DFT results

[PET-OMAD-S (machine-learned potential)] scheelite-type CaMoO4 (I41/a) (remark: without LO-TO splitting): highest optical phonon frequency at Γ = 862 1/cm [expt.: highest zone-centre phonon 879 cm⁻¹ (spontaneous Raman)]
[PET-OMAD-S (machine-learned potential)] LaAuSb2 (P4/nmm) (remark: without LO-TO splitting): highest optical phonon frequency at Γ = 149 1/cm
[PET-OMat-S (machine-learned potential)] InMg3C (Pm-3m) (remark: without LO-TO splitting): highest optical phonon frequency at Γ = 486 1/cm
[DFT-r2SCAN] L12 Pd3Ti (remark: without LO-TO splitting): highest optical phonon frequency at Γ = 215 1/cm